columbite FeNb2O6: calculated and measured properties

Band gap. Calculations give 1.90 eV with r2SCAN+U, 2.00 eV with hybrid DFT (HSE06) and 0.33 eV with DFT (r2SCAN). Measurements give 2.08 eV (columbite, Fe2+ to Nb5+ charge transfer).

Volume. Calculations give 11.55 Å³/atom with r2SCAN+U, 11.39 Å³/atom with DFT (r2SCAN) and 11.48 Å³/atom with hybrid DFT (HSE06). Measurements give 11.43 Å³/atom (diffraction) and 11.47 Å³/atom (diffraction).